DFT results

crystal & space group & system & functional & remark & result & measured \\
\hline
rhombohedral In$_{6}$Cd$_{3}$SrO$_{12}$Te & R3m, no. 160 & - & DFT (PBEsol) & - & electron band mass 0.19 m_e & - \\
monoclinic CaSrBaB$_{2}$O$_{6}$ & Cm, no. 8 & - & DFT (PBEsol) & - & volume 13.0 Å³ per atom & - \\
triclinic ordered Zn$_{0.25}$Cd$_{0.75}$P$_{2}$ & P1, no. 1 & - & HSE06 hybrid DFT & doubtful: it includes the strain energy of another functional's geometry & energy relative to the composition-weighted average of CdP$_{2}$ and ZnP$_{2}$ in their Pna21 forms 9.633 meV per atom & - \\
cubic RhIr$_{7}$ & Fm$\bar{3}$m, no. 225 & - & GFN1-xTB (tight binding) & - & speed of sound (longitudinal, polycrystalline) 4.215 km s⁻¹; transverse acoustic velocity v$_{T}$ in polycrystalline form 2.323 km s⁻¹; elastic Debye temperature θ$_{D}$ 312.1 K & - \\
HP3-silicon(IV) sulfide & - & under biaxial strain of +0.8% in the (001) plane & PBE0-1/3 & - & volume 22.3 Å³ per atom & unstrained SiS2 (I-42d): volume 21.34 Å³/atom (diffraction) \\
monoclinic TcBa$_{2}$H$_{7}$ & Cm, no. 8 & +2.25% shear deformation between [001] and [010] & DFT (PBEsol) & - & ΔE vs. the undeformed cell 0.167 meV per atom; shear component of the stress tensor 0.173 GPa & - \\
NbRuIrCo & Pmmm & at 6 GPa & r2SCAN meta-GGA & - & lattice constant a 3.740 Å; b lattice parameter 3.766 Å; c-axis lattice parameter 3.830 Å; density 13.70 g cm⁻³; average nearest-neighbor distance 2.654 Å; minimum first-shell distance around Ru 2.654 Å & - \\
rhombohedral Pb$_{3}$MgS$_{3}$Se & R3m, no. 160 & - & r2SCAN+rVV10+SOC & - & E$_{form}$ -0.82 eV per atom & - \\
rhombohedral indium(II) sulfide & R3m, no. 160 & under biaxial strain of -1.2% in the (0001) plane & rev-vdW-DF2 & - & volume 26.2 Å³ per atom & unstrained InS (Pnnm): volume 23.29 Å³/atom (diffraction) \\
Rb2NbMnF6 & Fm-3m & - & PBEsol+SOC & doubtful: a reported test of magnetic order or of stability may not show what is said of it & total magnetic moment per atom 0.20 Bohr magnetons per atom & - \\
Ca2ZrTiN4 & P4mm & - & TASK & - & theoretical VBM–CBM gap 1.78 eV & - \\
trigonal PtHf$_{2}$SSe$_{5}$ & P3m1, no. 156 & P = 4 GPa & LDA (VWN) & - & density of states within about 0.2 eV of the Fermi energy 0.126 states/eV per atom & - \\
monoclinic Al$_{4}$PN$_{2}$Sb & Pm, no. 6 & - & DFT (PBEsol) & - & volume 15.4 Å³ per atom & - \\
cubic Ag$_{3}$Pt & Pm$\bar{3}$m, no. 221 & P = 4 GPa & EAM (force field) & - & frequency of the lowest Γ-point optical mode (negative values denote imaginary frequencies) 113.1 cm⁻¹ & - \\
Mo2STe3 & P-3m1 & -3% biaxial strain in the (0001) plane & PBEsol+DMFT & - & maximum PM-phase persistent d-shell moment 0.058 Bohr magnetons; highest instantaneous on-site magnetic moment of the d electrons 1.765 Bohr magnetons & - \\
trigonal VW$_{3}$Si$_{2}$C$_{6}$ & P3m1, no. 156 & P = 5 GPa & r2SCAN meta-GGA & - & frequency of the lowest Γ-point optical mode (negative values denote imaginary frequencies) 36.88 cm⁻¹ & - \\